When rhombohedral Cu15Pd2Y2 (R-3m, No. 166) is calculated with r²SCAN, the bandwidth of hyperbolic dispersion is 0.00 eV and the mean ε2 over 800–2500 nm (interband only, no Drude term) is 46. When orthorhombic CoCs2Se4V (Fddd, No. 70) is calculated with r²SCAN+rVV10, the magnetic moment is 0.0 μB per atom. When monoclinic Li2O4Rb2Sn (C2/m, No. 12) is calculated with r²SCAN + SOC, the valence-band spin splitting is 0.00 meV, the valence-band spin-splitting strength α_v is 0.00 eV Å, the magnitude of the conduction-band spin splitting is 0.00 meV and the spin-splitting strength α in the conduction band is 0.00 eV Å. We ran r²SCAN on La2Ni3IrSi4 (P-4m2) and found that its N(E_F) with SOC is 0.47 per eV per atom and its cohesive energy E_c including the spin-orbit interaction is 5.50 eV per atom. We ran r²SCAN on rhombohedral O12PtSc6 (R-3, No. 148) and found that its ħω_p is 0.58 eV, its rms electron group velocity at E_F is 0.90 ×10⁵ m/s, its product of electrical resistivity ρ and carrier mean free path λ is 146 ×10⁻¹⁶ Ω m², its lowest plasma frequency ω_p is 0.49 eV, its largest intraband plasma frequency is 0.72 eV and its resistivity–mean free path product along the best axis is 98.8 ×10⁻¹⁶ Ω m². We ran r²SCAN+U on orthorhombic B3LaNiO7 (Cmme, No. 67) and found that its Néel temperature T_N is 13 K, its mean-field ordering temperature is 19 K, its Weiss temperature θ_W is -20 K, its spin-wave bandwidth is 5.0 meV, its maximum magnon velocity v_max is 3.4 km s⁻¹ and its magnon velocity (minimum) is 1.2 km s⁻¹. When trigonal Br6CaRbSb (P312, No. 149) is calculated with r²SCAN+rVV10, the occupation n_4p per Rb atom is 6.0, the occupied Rb 4p band centre relative to the VBM is -9.57 eV, the occupation n_5s per Sb atom is 2.0, the occupied Sb 5s band centre relative to the VBM is -7.32 eV, the occupation n_5p per Sb atom is 2.1 and the occupation n_4p per Br atom is 5.5. When rhombohedral O12P3Sn2Tl (R-3c, No. 167) is calculated with r²SCAN, the average Bader volume of Tl is 29.2 Å^3, the average Bader volume of Sn is 9.4 Å^3, the average Bader volume of P is 2.7 Å^3 and the average Bader volume of O is 16.0 Å^3. We ran r²SCAN on monoclinic Ce3LaN6Sm2 (C2/m, No. 12) and found that its net moment μ_net not counting the samarium 4f electrons is 0.00 μB per formula unit. We ran r²SCAN on hexagonal Ce3CuS7Si (P6_3, No. 173) and found that its volume is 22 Å^3/atom. When monoclinic CHf6N5 (C2/m, No. 12) is calculated with r²SCAN, the ħω_p is 6.37 eV, the rms electron group velocity at E_F is 8.51 ×10⁵ m/s, the product of electrical resistivity ρ and carrier mean free path λ is 10.9 ×10⁻¹⁶ Ω m², the lowest plasma frequency ω_p is 5.77 eV, the largest intraband plasma frequency is 6.80 eV and the resistivity–mean free path product along the best axis is 9.79 ×10⁻¹⁶ Ω m². We ran r²SCAN shifted to the HSE06 gap on monoclinic Ba2Cu5F14 (C2/c, No. 15) and found that its n(589 nm, E ⊥ ab) is 1.54, its refractive index n along [010] at λ = 589 nm is 1.58 and its refractive index along the a axis at 589 nm is 1.60. When Co(NH3)6(SeCN)Cl2 (C2/m) is calculated with r²SCAN+rVV10 shifted to the HSE06 gap, the n(0) is 1.74, the high-frequency dielectric constant ε_∞ is 3.01, the refractive index at 589 nm is 1.77, the long-wavelength birefringence is 0.153, the refractive-index anisotropy at 589 nm is 0.169 and the Abbe value is 33. When C12H7ClFN3 (P-1) is calculated with HSE06, the computed band gap is 3.3 eV. We ran HSE06 on monoclinic S5SrY4 (C2/m, No. 12) and found that its computed band gap is 0.0 eV. When tetragonal COTi4 (I4_1md, No. 109) is calculated with r²SCAN, the mean ε2 over 800–2500 nm (interband only, no Drude term) is 28. When triclinic C12H10Br4 (P-1, No. 2) is calculated with r²SCAN+rVV10, the effective electron mass at 26° to the [11−1] direction is 2.4 m_0, the effective electron mass at 8° to the [111] direction is 6.9 m_0 and the effective electron mass at 7° to the [1−10] direction is 17 m_0. When Y4TeSe3 (P63/mmc) is calculated with r²SCAN+rVV10, the volume is 25 Å^3/atom. When monoclinic AgCl3CsTl (P2_1/m, No. 11) is calculated with r²SCAN+rVV10, the occupation n_5p per Cs atom is 6.0, the occupied Cs 5p band centre relative to the VBM is -6.85 eV, the occupation n_6s per Tl atom is 1.9, the occupied Tl 6s band centre relative to the VBM is -3.02 eV, the occupation n_6p per Tl atom is 0.8 and the occupation n_4d per Ag atom is 9.9. When tetragonal As2BaIr2 (I4/mmm, No. 139) is calculated with r²SCAN (remark: metallic, and in good metals electrons carry most of the heat), the electronic part of the thermal conductivity at room temperature derived from the electrical resistivity via the W–F law is 14 W m⁻¹ K⁻¹, the B/G ratio is 2.05, the P-wave velocity V_P is 3.90 km s⁻¹, the transverse sound velocity is 2.12 km s⁻¹, the mean acoustic wave velocity is 2.37 km s⁻¹, the characteristic Debye temperature Θ is 253 K and the minimum lattice thermal conductivity κ_min is 0.59 W m⁻¹ K⁻¹. In experiments on it, the Debye temperature is 202 K (polycrystal, calorimetric, T³ term of the heat capacity). When rhombohedral BiFeMg2O6 (R3, No. 146) is calculated with r²SCAN+U, the ab-plane effective electron mass is 0.53 m_0 and the electron m* (∥ c) is 0.56 m_0. When monoclinic CuF5Sn (C2/c, No. 15) is calculated with r²SCAN, the occupation n_2p per F atom is 5.6 and the occupied F 2p band centre relative to the VBM is -6.46 eV. We ran r²SCAN+rVV10 shifted to the HSE06 gap on SnSeS (Pmn21) and found that its refractive index along the a axis at 589 nm is 3.23, its refractive index n along [010] at λ = 589 nm is 3.22 and its n (E ∥ c, λ = 589 nm) is 3.25. When triclinic Ba3Bi2O6 (P-1, No. 2) is calculated with r²SCAN shifted to the HSE06 gap, the energy at which direct absorption first reaches 1 per micrometre is 4.16 eV, the computed absorption onset relative to the band gap is 0.11 eV, the energy at which direct absorption first reaches 10 per micrometre is 4.41 eV, the α_direct at λ = 589 nm is 0.00 per μm and the ideal PCE at 0.5 μm absorber thickness (direct transitions only) is 0.0 %.